Simulation summary

Formula	Space group	Case	Theory	Remark	Result	expt.
CaS2C2O6F6	R-3	+2.4% biaxial strain in the (0001) plane, other dimensions held	r2SCAN+D3(BJ)	doubtful: the pseudopotential, basis or grid may have caused an error	E_strained − E_unstrained -0.879 meV/atom; mean biaxial stress (tension positive) 0.302 GPa	-
TaVMoGa4	I-4m2	-	r²SCAN	-	D_calc 9.557 g/cc; average distance from each atom to its closest neighbor 2.570 Å; a-axis lattice constant 6.385 Å; c 5.172 Å; average nearest-neighbor distance at the 4-coordinate Ta site 2.732 Å	-
WGaBr6	F-43m	-	HSE06	-	atomic volume 34.1 A^3/atom	-
CsCl-type PdIn	-	+3% biaxial strain in the (111) plane, other dimensions held	r²SCAN	-	average distance from each atom to its closest neighbor 2.834 Å; minimum distance from In to its nearest neighbors 2.834 Å; longest In bond length in the first coordination shell 2.909 Å	-
Ir5Co	Amm2	spins up-down-up-down	PBEsol	doubtful	energy relative to the state initialized with parallel spins 13.18 meV per Co atom	-
L21 MnCo2Si	-	+1.2% biaxial strain in the (001) plane	PBEsol	-	magnetization M 1.25 μB/atom	unstrained MnCo2Si (L2_1 full Heusler, Fm-3m): saturation moment per atom 1.268 μB (4 K, neutron diffraction)
In3P2Sb	I4/mmm	at 1 GPa	LDA	-	DOS within ~0.2 eV of E_F 0.526 states/eV per atom	-
In6N4PAs	P3m1	-	HSE06	-	ΔE_f 0.10 eV per atom	-